First-principles data

* trigonal Pb4C3Ge in P3m1: rev-vdW-DF2 density of states within about 0.2 eV of the Fermi level 0.317 states/eV per atom
* monoclinic InBiS3 in P2_1/m: DFT-PBEsol formation energy -0.49 eV per atom
* tetragonal YLaSb2 in P4/mmm: DFT (r2SCAN) volume 32.7 Å³ per atom
* WMo3Se12 in Pm: rVV10 (remark: doubtful) electron effective mass 0.77 electron masses
* trigonal BiCuAuAg in P3m1: MACE-MPA-0 (machine-learned potential) volume 20.6 Å³ per atom
* ZB GaAs: GFN1-xTB (tight binding) volume 24.1 Å³ per atom; vs expt.: volume = 22.59 Å³/atom (diffraction)
* tetragonal In3P2As in I-4m2, biaxially strained by -1.6% in the (100) plane: DFT (r2SCAN) hole mass (harmonic mean over directions) 0.140 m_e, energy relative to the unstrained cell 5.466 meV/atom, mean in-plane stress, positive in tension -2.074 GPa
* Mg3P in Pm-3m: DFT (r2SCAN) Poisson's ratio (Hill average) 0.356, longitudinal speed of sound in a polycrystal 5.756 km/s, transverse speed of sound in a polycrystal 2.722 km/s, elastic Debye temperature 344.0 K
* cubic Al2Mo in Fm-3m: DFT-PBE (remark: doubtful) largest spin moment on one atom 1.089 μB
* monoclinic AlGaInN3 in Cm, (001) biaxial strain, ε∥ = +3%, ε⊥ = 0: PET-OMat-S+D3(BJ) (machine-learned potential) energy relative to the unstrained cell 24.51 meV/atom, mean in-plane stress, positive in tension 9.889 GPa
* Bi2FeAlO6 in R-3: DFT-PBEsol (remark: doubtful) hole mass (harmonic mean over directions) 5.199 m_e
* NiO, sheet, +2.4% uniaxial strain in its plane, at right angles to a shortest lattice vector: MS2 work function 4.44 eV
* cubic GdBa in Pm-3m, biaxially strained by +2% in the (001) plane: SevenNet-0 (machine-learned potential) energy relative to the unstrained cell -3.519 meV/atom, mean in-plane stress, positive in tension -0.460 GPa
* NaLiAl2Se4 in C2221: MACE-MPA-0 (machine-learned potential) lowest optical phonon at the zone centre (negative if imaginary) 22.74 cm⁻¹
* monoclinic NiPt3GeSi3 in Pm, +3% strain applied along the [001] axis: DFT (r2SCAN) volume 14.8 Å³ per atom
* Nb7CrN8 in P-3m1: DFT-PBE density of states within about 0.4 eV of the Fermi level 0.392 states/eV per atom